Computed values

WMo3Se6Te2 (P3m1) / rev-vdW-DF2 / mean atomic volume 21.7 A^3/atom
ordered Ta1.5Nb1.5Ga (Pmm2) / PET-OMAD-S (machine-learned potential) / mean atomic volume 16.8 A^3/atom
beta-tin nitride (P6_3/m) / DFT-PBEsol / mean atomic volume 16.6 A^3/atom
Ti6AgAu (P4/mmm), ordering with P4/mmm symmetry, 67% of pairs unlike / PET-OMat-S (machine-learned potential) / mean atomic volume 17.0 A^3/atom
KAgBrI (R3m), at 1.5 GPa / DFT-PBE / mean atomic volume 31.6 A^3/atom
Ba2NbZrO6 (P4/mmm), -1.5% biaxial strain in the (100) plane / DFT-PBEsol / mean atomic volume 13.9 A^3/atom
CsTlF3 (Fm-3m) / SevenNet-l3i5 (machine-learned potential) / mean atomic volume 23.2 A^3/atom
InGaO3 (Pnma) / MACE-MPA-0 (machine-learned potential) / mean atomic volume 10.9 A^3/atom; vs measured: InGaO3 (P63/mmc): volume 11.42 Å³/atom (diffraction)
gallium(III) selenide (R-3c) / DFT-PBE / mean atomic volume 22.9 A^3/atom; vs measured: Ga2Se3 (Cc): volume 24.56 Å³/atom (diffraction)
Ni3Si (Pm-3m) / DFT-PBEsol / mean atomic volume 10.4 A^3/atom
Cd3S2Se (P3m1) / PW91 / mean atomic volume 27.3 A^3/atom
ordered Si0.5Ge0.5 (P3m1) / SevenNet-l3i5 (machine-learned potential) / mean atomic volume 21.9 A^3/atom
HfTaC2 (P2/m), +3.6% uniaxial strain along [100] / vdW-DF / mean atomic volume 12.4 A^3/atom
Mo3ReS5Se3 (P3m1), +1% uniaxial strain along [1-100] / PBE+D3(BJ) / mean atomic volume 18.3 A^3/atom
platinum ditelluride (P-3m1) / PBE+D3(BJ) / mean atomic volume 24.1 A^3/atom; vs measured: volume 24.43 Å³/atom (diffraction)
NiAs-type titanium arsenide (P6_3/mmc) / DFT-r2SCAN / mean atomic volume 17.7 A^3/atom
ordered Ta0.5Nb0.5P (C2), -1% isotropic strain within the (010) plane / DFT-PBE / mean atomic volume 15.8 A^3/atom
Au3Bi (Pmmn) / DFT-PBE (remark: doubtful: it relaxed to a cell whose proportions differ from the given one's by over 8%) / mean atomic volume 21.5 A^3/atom
SiO2 (P213) / DFT (LDA) (remark: doubtful) / mean atomic volume 14.4 A^3/atom; vs measured: volume 15.29 Å³/atom (diffraction)
A-type praseodymium(III) oxide, +2% isotropic strain within the (10-10) plane / DFT-PBE / mean atomic volume 15.6 A^3/atom; vs measured: unstrained Pr2O3 (P321): volume 15.40 Å³/atom (diffraction)
hcp cobalt (P6_3/mmc) / SevenNet-0 (machine-learned potential) / mean atomic volume 10.8 A^3/atom; vs measured: volume 11.07 Å³/atom (diffraction)
MgS (F-43m) / AM05 / mean atomic volume 22.7 A^3/atom; vs measured: MgS (Fm-3m): volume 17.61 Å³/atom (diffraction)
ordered Sn0.25Si0.25Ge0.5 (R3m), +1.6% [0001] uniaxial strain / DFT-PBE / mean atomic volume 26.1 A^3/atom
Li5TaO5 (C2/m) / rVV10 / mean atomic volume 10.0 A^3/atom
strontium stannate (R-3) / DFT-PBEsol / mean atomic volume 14.7 A^3/atom; vs measured: SrSnO3 (Pnma): volume 13.13 Å³/atom (diffraction)
ordered Ge0.25Si0.75O2 (Pmmm), at 15 gigapascals / rigid-ion Morse (force field) / mean atomic volume 8.2 A^3/atom
Mg3Cd5 (P3m1), -1.5% uniaxial strain along [1-100] / MACE-MPA-0 (machine-learned potential) / mean atomic volume 22.4 A^3/atom
Cd4TeSeS2 (Cm) / DFT-r2SCAN / mean atomic volume 28.6 A^3/atom
CoFe (Cmmm), +0.75% [001] uniaxial strain / SevenNet-l3i5 (machine-learned potential) / mean atomic volume 11.4 A^3/atom; vs measured: unstrained CoFe (Pm-3m): volume 11.66 Å³/atom (diffraction)
tin dioxide (Fd-3m) / optB88-vdW / mean atomic volume 29.5 A^3/atom; vs measured: SnO2 (P42/mnm): volume 11.91 Å³/atom (diffraction)
SnSi3 (C2/m) / DFT-PBEsol / mean atomic volume 23.1 A^3/atom
TiWGa6 (C2/m) / DFT-PBE / mean atomic volume 15.6 A^3/atom